DFT results

| Compound | Space group | Case | Method | Remark | E_vac − E_VBM [eV] | lab value |
|---|---|---|---|---|---|---|
| silver(I) selenide | #63 | (100) surface, 9.0 Å thick film | WC | - | 5.38 | - |
| Ga2AlAsSb2 | Imm2 | (100) surface, 8.5 Å film | GGA-PBE | - | 4.64 | - |
| In₂SeS | #164 | atomically thin sheet, 1L | r2SCAN+D4 | doubtful | 6.40 | - |
| alpha-GeSe | Pnma | sheet, 2 layers | HSE | - | 4.83 | GeSe (orthorhombic (GeS-type, Pnma)): ionisation energy = 5.47 eV (photoemission) |
| vacancy-ordered double perovskite cesium hexaiodotellurate | - | (111) surface, 13.4 Å thick film | SCAN | - | 6.00 | - |
| wurtzite indium(III) phosphide | #186 | (10-10) surface, 14.5 Å thick film | GGA-PBE | - | 5.15 | InP (F-43m): ionisation energy = 5.7 eV (sum of gap and electron affinity) |
| zinc-blende SiGe | F-43m | (110) surface, 7.8 Å film, hydrogen-capped | rSCAN | - | 4.77 | - |
| antifluorite lithium telluride | #225 | (111) surface, 11.2 Å thick film | PBE+D3(BJ)+SOC | - | 4.20 | - |
| GeSiO₄ | #31 | (100) surface, 8.3 Å thick film | LAK | - | 7.29 | - |
| phenacite-type germanium(IV) nitride | - | (0001) surface, 4.7 Å thick film | HSE06+D3(BJ) | - | 6.82 | - |
| H₂CrO₂ | #36 | atomically thin sheet, thickness of 2 layers | vdW-DF-cx | not the ground state | 2.56 | - |
| SnPbSSe | #160 | (11-20) surface, 6.4 Å thick film | GGA-PBE | - | 4.38 | - |
| In5GaTe6 | - | sheet | GGA-PBEsol | - | 5.42 | - |
| Sn₄Se₅S₃ | #8 | atomically thin sheet, 1L | HSE06@PBE | doubtful | 6.61 | - |
| α-quartz germania | #154 | (0001) surface, 15.2 Å thick film | r²SCAN | - | 8.73 | - |
| AgLi₂Sb | #63 | (100) surface, 4.0 Å thick film | revPBE+D3(BJ) | - | 2.86 | - |
| PbSnBa₂O₆ | - | film, in (100) orientation,, about 9 Å thick, with selenium in place of the outermost oxygen | r²SCAN | - | 6.46 | - |
| monoclinic strontium chromate | - | (001) surface, 10.3 Å thick film | GGA-PBEsol | doubtful | 7.34 | - |
| zinc telluride | - | (110) surface, 13.1 Å thick film | GGA-PBE | - | 5.19 | ionisation energy = 5.76 eV ((110) face) |
| lithium iodide | #186 | (10-10) surface, 7.9 Å thick film | HSE | - | 7.33 | LiI (Fm-3m): ionisation energy = 7.3 eV (photoemission threshold) |
| SnAsSe3 | R-3 | sheet, 2 layers | HSE06@PBE | - | 5.41 | - |
| SnSi2CGe2 | P3m1 | (11-20) surface, 3.8 Å film | DFT-LDA | - | 5.12 | - |
| ScInO₃ | #12 | (001) surface, 6.6 Å thick film | GGA-PBE | - | 6.42 | - |
| GaAlAs2 | Pmn21 | (110) surface, 10.8 Å film | GGA-PBEsol | - | 4.95 | - |